ilmenite-type MnSnO3 (R-3) by DFT (PBEsol) → cell parameter a 5.362 Å, lattice parameter c 14.39 Å, volumetric mass density 6.163 g/cm^3, nearest-neighbor distance averaged over all atoms 2.065 Å, shortest Mn nearest-neighbour distance 2.091 Å, largest Mn–ligand distance in the first coordination shell 2.302 Å [measured: a = 5.359, c = 14.505 Å (diffraction)]
NaOH (P21/m) by PBE+D3(BJ) → cell parameter a 3.365 Å, unit-cell parameter b 3.449 Å, volumetric mass density 2.227 g/cm^3, nearest-neighbor distance averaged over all atoms 1.422 Å, interaxial angle β in the conventional cell 102.6 deg [measured: NaOH (Cmcm): density 2.03 g/cm³]
CdZnCl4, sheet by DFT (PBE) → cell parameter a 3.738 Å, unit-cell parameter b 6.516 Å, nearest-neighbor distance averaged over all atoms 2.526 Å, height difference Δz between the highest and lowest atoms 2.844 Å
HfCoSi (F-43m, no. 216), at a pressure of 16 GPa by DFT (PBE) → cell parameter a 5.621 Å, volumetric mass density 9.932 g/cm^3, nearest-neighbor distance averaged over all atoms 2.434 Å, average Co-site bond length (8 nearest neighbors) 2.434 Å
Ga2TeS (P4/mmm, no. 123), at a pressure of 1 GPa by DFT (PBEsol) → cell parameter a 3.900 Å, lattice parameter c 5.503 Å, volumetric mass density 5.934 g/cm^3, nearest-neighbor distance averaged over all atoms 2.752 Å, shortest Ga nearest-neighbour distance 2.752 Å, largest Ga–ligand distance in the first coordination shell 2.758 Å
CuCdVO4 (Cmcm, no. 63) by PBE+U → cell parameter a 6.092 Å, unit-cell parameter b 9.221 Å, lattice parameter c 6.573 Å [measured: a = 5.921, b = 9.065, c = 6.635 Å (diffraction, on the paper's own axes)]
Ga5AlN6 (P3m1, no. 156), -2.4% equibiaxial strain in (0001) by DFT (PBEsol) → cell parameter a 3.094 Å, lattice parameter c 15.65 Å, volumetric mass density 5.886 g/cm^3, nearest-neighbor distance averaged over all atoms 1.907 Å, shortest N nearest-neighbour distance 1.887 Å, largest N–ligand distance in the first coordination shell 1.949 Å
Pr2Cr3CoGe4 (P-4m2, no. 115) by DFT (PBE) → cell parameter a 4.094 Å, lattice parameter c 10.90 Å
eta-AuSn4 (Ccce) by DFT (r2SCAN) → cell parameter a 6.590 Å, unit-cell parameter b 11.92 Å, lattice parameter c 6.489 Å, volumetric mass density 8.754 g/cm^3, nearest-neighbor distance averaged over all atoms 2.894 Å [measured: a = 6.547, b = 11.757, c = 6.496 Å (X-ray diffraction, on the paper's own axes); AuSn4 (Aea2): density 8.931 g/cm³ (297.8 K, specific gravity of alloy at this composition)]
PrCoB4 (Pbam, no. 55) by DFT (PBE) → cell parameter a 6.027 Å, unit-cell parameter b 11.69 Å, lattice parameter c 3.514 Å
Sr3Zr2O7 (I4/mmm, no. 139) by DFT (PBE) → cell parameter a 4.167 Å, lattice parameter c 21.06 Å, volumetric mass density 5.062 g/cm^3, nearest-neighbor distance averaged over all atoms 2.212 Å
BePtO3 (Cmcm), at 4 GPa by DFT (PBE) → cell parameter a 3.141 Å, unit-cell parameter b 9.495 Å, lattice parameter c 7.862 Å, volumetric mass density 7.143 g/cm^3, nearest-neighbor distance averaged over all atoms 1.742 Å
Zr3O (P6322, no. 182) by DFT (PBEsol) → cell parameter a 5.587 Å, lattice parameter c 5.158 Å, volumetric mass density 6.899 g/cm^3, nearest-neighbor distance averaged over all atoms 2.251 Å, shortest Zr nearest-neighbour distance 2.251 Å, largest Zr–ligand distance in the first coordination shell 2.251 Å [measured: Zr3O (P6322): a = 5.617, c = 5.185 Å (powder, doped, neutron diffraction)]
MgMnZnN3 (Cc, no. 9), -2.4% equibiaxial strain in (100) by DFT (PBE) → cell parameter a 9.920 Å, unit-cell parameter b 5.486 Å, lattice parameter c 5.056 Å, volumetric mass density 4.506 g/cm^3, nearest-neighbor distance averaged over all atoms 1.855 Å, shortest Mg nearest-neighbour distance 2.068 Å
TaWTe4, 2D sheet by DFT (PBE) → cell parameter a 3.614 Å, unit-cell parameter b 6.261 Å, nearest-neighbor distance averaged over all atoms 2.759 Å, height difference Δz between the highest and lowest atoms 3.813 Å, shortest Ta nearest-neighbour distance 2.793 Å, largest Ta–ligand distance in the first coordination shell 2.829 Å
Mn3Ag2Zn5 (P4/mmm, no. 123) by DFT (PBEsol) → cell parameter a 2.763 Å, lattice parameter c 17.96 Å, volumetric mass density 8.566 g/cm^3, nearest-neighbor distance averaged over all atoms 2.632 Å
KMnP (P4/nmm, no. 129), -3% equibiaxial strain in (001) by DFT (PBE) (remark: not the ground state) → cell parameter a 3.680 Å, lattice parameter c 10.95 Å, volumetric mass density 2.800 g/cm^3, nearest-neighbor distance averaged over all atoms 2.592 Å, shortest Mn nearest-neighbour distance 2.276 Å, largest Mn–ligand distance in the first coordination shell 2.276 Å [measured: unstrained KMnP (P4/nmm): a = 4.25 Å (295 K, neutron powder diffraction)]
FeNiB2 (Pmn21) by DFT (PBE) → cell parameter a 3.073 Å, unit-cell parameter b 5.201 Å, lattice parameter c 3.963 Å, volumetric mass density 7.140 g/cm^3, nearest-neighbor distance averaged over all atoms 1.967 Å, shortest Fe nearest-neighbour distance 2.040 Å
Sc3InN4 (C2/m, no. 12), -1% equibiaxial strain in (001) by DFT (PBEsol) → cell parameter a 20.74 Å, unit-cell parameter b 3.168 Å, lattice parameter c 5.569 Å, volumetric mass density 5.575 g/cm^3, nearest-neighbor distance averaged over all atoms 2.219 Å, shortest Sc nearest-neighbour distance 2.186 Å
InGaSe2 (P4/mmm, no. 123), +1.5% equibiaxial strain in (001) by DFT (PBEsol) → cell parameter a 4.032 Å, lattice parameter c 5.568 Å, volumetric mass density 6.281 g/cm^3, nearest-neighbor distance averaged over all atoms 2.784 Å, shortest Se nearest-neighbour distance 2.784 Å, largest Se–ligand distance in the first coordination shell 2.851 Å
Zr3TiO8 (I-42m, no. 121) by DFT (PBE) → cell parameter a 5.070 Å, lattice parameter c 10.56 Å, volumetric mass density 5.499 g/cm^3, nearest-neighbor distance averaged over all atoms 1.988 Å, shortest Ti nearest-neighbour distance 1.859 Å, largest Ti–ligand distance in the first coordination shell 1.859 Å
TaNbAsP (Cm, no. 8), -1.5% equibiaxial strain in (010) by DFT (PBE) → cell parameter a 11.90 Å, unit-cell parameter b 3.474 Å, lattice parameter c 6.663 Å, volumetric mass density 9.540 g/cm^3, nearest-neighbor distance averaged over all atoms 2.546 Å, shortest As nearest-neighbour distance 2.597 Å
indium(III) bromide (P-3m1, no. 164), at a pressure of 12 GPa by DFT (PBEsol) → cell parameter a 4.630 Å, lattice parameter c 5.269 Å, volumetric mass density 6.018 g/cm^3, nearest-neighbor distance averaged over all atoms 2.715 Å, average Br-site bond length (first coordination sphere) 3.012 Å [measured: InBr3 (C2/m) at ambient pressure: density 4.74 g/cm³ (298 K)]
CaHoCo2Si4 (Immm, no. 71) by DFT (PBE) → cell parameter a 4.067 Å, unit-cell parameter b 8.424 Å, lattice parameter c 15.10 Å